Computed values

Calculations on Pd (#225) with PET-OMat-S (machine-learned potential) yield a shear modulus (Hill average) of 36.21 GPa, a Young's modulus (Hill average) of 101.0 GPa, an elastic constant C11 of 178.4 GPa, an elastic constant C12 of 149.6 GPa, an elastic constant C44 of 65.80 GPa and a Poisson's ratio (Hill average) of 0.394. In experiments on it, the shear modulus is 46 GPa, the Young's modulus is 115 GPa (fcc, 293 K, static), the C11 is 224 GPa (fcc), the C12 is 176 GPa (fcc, 298 K), the C44 is 71.2 GPa (0 K, low-temperature limit) and the Poisson's ratio is 0.39 (fcc).
Calculations on CaSn₃Se₃S (#221) with DFT (r2SCAN) yield a shear modulus (Hill average) of 30.29 GPa, a Young's modulus (Hill average) of 76.61 GPa, an elastic constant C11 of 131.5 GPa, an elastic constant C12 of 15.63 GPa, an elastic constant C44 of 19.01 GPa and a highest zone-centre vibration of the computed cell of 185.3 cm⁻¹.
Calculations on MnCdV₂O₇ (#5) with MACE-MPA-0 (machine-learned potential) yield a shear modulus (Hill average) of 27.60 GPa, a Young's modulus (Hill average) of 75.15 GPa, a highest zone-centre vibration of the computed cell of 877.6 cm⁻¹, an energy of mixing from Mn2V2O7 and Cd2V2O7 in the C2/m structure of -0.122 meV/atom, a Poisson's ratio (Hill average) of 0.361 and a longitudinal speed of sound in a polycrystal of 5.605 km/s.
Calculations on SiAs₂O₇ (#14) with MACE-MPA-0 (machine-learned potential) yield a shear modulus (Hill average) of 67.03 GPa, a Young's modulus (Hill average) of 168.2 GPa, a highest zone-centre vibration of the computed cell of 936.4 cm⁻¹, a Poisson's ratio (Hill average) of 0.255, a longitudinal speed of sound in a polycrystal of 6.902 km/s and a transverse speed of sound in a polycrystal of 3.958 km/s.
Calculations on Zn₆Te₄SSe (#115) with Stillinger-Weber (force field) yield a shear modulus (Hill average) of 28.20 GPa, a Young's modulus (Hill average) of 74.76 GPa, an elastic constant C11 of 120.8 GPa, an elastic constant C12 of 46.86 GPa, an elastic constant C13 of 54.85 GPa and an elastic constant C33 of 91.76 GPa.
Calculations on CoAg (P-6m2) with PET-OMat-S (machine-learned potential) yield a shear modulus (Hill average) of 43.21 GPa, a Young's modulus (Hill average) of 116.2 GPa, an elastic constant C11 of 205.7 GPa, an elastic constant C12 of 119.2 GPa, an elastic constant C13 of 69.20 GPa and an elastic constant C33 of 203.1 GPa.
Calculations on TiSiO4 (Pmc21) with rigid-ion Morse (force field) yield a shear modulus (Hill average) of 30.14 GPa, a Young's modulus (Hill average) of 63.56 GPa, a Poisson's ratio (Hill average) of 0.055, a longitudinal speed of sound in a polycrystal of 5.607 km/s, a transverse speed of sound in a polycrystal of 3.849 km/s and an elastic Debye temperature of 467.3 K.
Calculations on YScTa₂O₈ (#3) with MACE-MPA-0+D3(BJ) (machine-learned potential) yield a shear modulus (Hill average) of 35.11 GPa, a Young's modulus (Hill average) of 96.81 GPa, a highest zone-centre vibration of the computed cell of 805.1 cm⁻¹, an energy of mixing from ScTaO4 and YTaO4 in the P2/c structure of 18.73 meV/atom, a Poisson's ratio (Hill average) of 0.379 and a longitudinal speed of sound in a polycrystal of 5.069 km/s.
Calculations on Cd2TeSe (P-4m2) with bond-order (force field) yield a shear modulus (Hill average) of 18.79 GPa, a Young's modulus (Hill average) of 49.28 GPa, an energy of mixing from CdTe and CdSe in the F-43m structure of 8.488 meV/atom, a Poisson's ratio (Hill average) of 0.311, a longitudinal speed of sound in a polycrystal of 3.426 km/s and a transverse speed of sound in a polycrystal of 1.792 km/s.
Calculations on AlSb (F-43m) with PBE+D4 yield a shear modulus (Hill average) of 29.31 GPa, a Young's modulus (Hill average) of 74.65 GPa, an elastic constant C11 of 81.67 GPa, an elastic constant C12 of 41.65 GPa, an elastic constant C44 of 37.85 GPa and a Poisson's ratio (Hill average) of 0.274. Experiment gives it a shear modulus of 32.5 GPa (isotropic average), a Young's modulus of 79.4 GPa (zincblende, isotropic polycrystal average), a C11 of 87.69 GPa (single crystal, 298 K), a C12 of 43 GPa, a C44 of 41.55 GPa (sphalerite, 300 K, ultrasonic wave propagation) and a Poisson's ratio of 0.33 (zincblende).
Calculations on ordered Cs₀.₂₅Rb₀.₇₅F (#221) with DFT (r2SCAN) yield a shear modulus (Hill average) of 12.80 GPa, a Young's modulus (Hill average) of 33.40 GPa, a highest zone-centre vibration of the computed cell of 196.2 cm⁻¹, an energy of mixing from RbF and CsF in the Fm-3m structure of 14.73 meV/atom, a Poisson's ratio (Hill average) of 0.305 and a longitudinal speed of sound in a polycrystal of 3.350 km/s.
Calculations on PtNiGeSi (#31) with MACE-MPA-0 (machine-learned potential) yield a shear modulus (Hill average) of 55.79 GPa and a Young's modulus (Hill average) of 148.9 GPa.
With PET-OMat-S+D3(BJ) (machine-learned potential), we obtain for S (#154) a shear modulus (Hill average) of 11.00 GPa, a Young's modulus (Hill average) of 26.59 GPa and a Poisson's ratio (Hill average) of 0.208. Experiment gives S (Fddd) a Young's modulus of 19.4 GPa. Experiment gives S (amorphous, glassy) a Poisson's ratio of 0.379 (273 K). Experiment gives S (orthorhombic, Fddd) a shear modulus of 5.3 GPa (single crystal, 298 K, isotropic average).
Calculations on bct Si (#139) with r2SCAN+rVV10 yield a shear modulus (Hill average) of 49.80 GPa, a Young's modulus (Hill average) of 126.2 GPa, an elastic constant C11 of 152.2 GPa, an elastic constant C12 of 61.18 GPa, an elastic constant C13 of 46.48 GPa and an elastic constant C33 of 201.8 GPa. In experiments on Si (Fd-3m), the shear modulus is 64.1 GPa and the Young's modulus is 161 GPa (polycrystal, approximate value).
With MACE-MPA-0 (machine-learned potential), we obtain for CoNi3B2 (Fmm2) a shear modulus (Hill average) of 104.3 GPa, a Young's modulus (Hill average) of 274.1 GPa, a Poisson's ratio (Hill average) of 0.314, a longitudinal speed of sound in a polycrystal of 6.888 km/s, a transverse speed of sound in a polycrystal of 3.584 km/s and an elastic Debye temperature of 579.5 K.
Calculations on ordered SrCaSn₀.₇₅Ge₀.₂₅ (#6) with PET-OMat-S (machine-learned potential) yield a shear modulus (Hill average) of 17.87 GPa, a Young's modulus (Hill average) of 44.28 GPa, a highest zone-centre vibration of the computed cell of 183.5 cm⁻¹, an energy of mixing from SrCaSn and SrCaGe in the Pnma structure of 5.085 meV/atom, a Poisson's ratio (Hill average) of 0.239 and a longitudinal speed of sound in a polycrystal of 3.705 km/s.
With MACE-MPA-0 (machine-learned potential), we obtain for CoPtSi₂ (#31) a shear modulus (Hill average) of 85.93 GPa, a Young's modulus (Hill average) of 224.3 GPa, a Poisson's ratio (Hill average) of 0.305, a longitudinal speed of sound in a polycrystal of 5.669 km/s, a transverse speed of sound in a polycrystal of 3.003 km/s and an elastic Debye temperature of 419.5 K.
With rigid-ion Morse (force field), we obtain for Ba6SnSiO10 (I-42m) a shear modulus (Hill average) of 31.97 GPa, a Young's modulus (Hill average) of 80.73 GPa and a highest zone-centre vibration of the computed cell of 847.4 cm⁻¹.
Calculations on SnGeSi2O8 (Immm) with MACE-MPA-0+D3(BJ) (machine-learned potential) yield a shear modulus (Hill average) of 142.0 GPa, a Young's modulus (Hill average) of 357.2 GPa, a highest zone-centre vibration of the computed cell of 895.8 cm⁻¹, an energy of mixing from GeSiO4 and SnSiO4 in the Cmmm structure of 25.42 meV/atom, a Poisson's ratio (Hill average) of 0.258 and a longitudinal speed of sound in a polycrystal of 8.880 km/s.
With PET-MAD-S 1.6 (machine-learned potential), we obtain for W₂MoS₉ (#65) a shear modulus (Hill average) of 37.64 GPa, a Young's modulus (Hill average) of 97.39 GPa and a highest zone-centre vibration of the computed cell of 450.0 cm⁻¹.
Calculations on Ga₄Al₂PN₅ (#5) with PET-OMAD-S+D3(BJ) (machine-learned potential) yield a shear modulus (Hill average) of 83.70 GPa, a Young's modulus (Hill average) of 214.8 GPa, a highest zone-centre vibration of the computed cell of 668.9 cm⁻¹, an energy of mixing from Ga2AlN3 and Ga2AlP3 in the I-4m2 structure of 156.5 meV/atom, a Poisson's ratio (Hill average) of 0.283 and a Vickers hardness (empirical estimate) of 12.64 GPa.
With SevenNet-0 (machine-learned potential), we obtain for Al₄BSbAs₄ (#44) a shear modulus (Hill average) of 30.45 GPa, a Young's modulus (Hill average) of 79.62 GPa, a highest zone-centre vibration of the computed cell of 554.2 cm⁻¹, an energy of mixing from Al4BSb5 and Al4BAs5 in the Imm2 structure of -22.76 meV/atom, a Poisson's ratio (Hill average) of 0.308 and a Vickers hardness (empirical estimate) of 4.597 GPa.
With PET-OMAD-S (machine-learned potential), we obtain for Zr₄AuP (#124) a shear modulus (Hill average) of 32.00 GPa, a Young's modulus (Hill average) of 87.97 GPa, an elastic constant C11 of 154.7 GPa, an elastic constant C12 of 114.7 GPa, an elastic constant C13 of 98.24 GPa and an elastic constant C33 of 132.2 GPa.
With DFT-PBEsol, we obtain for Ge₂SnN₄ (#160) a shear modulus (Hill average) of 125.1 GPa, a Young's modulus (Hill average) of 312.0 GPa, an elastic constant C11 of 399.4 GPa, an elastic constant C12 of 125.1 GPa, an elastic constant C13 of 92.40 GPa and an elastic constant C33 of 430.8 GPa.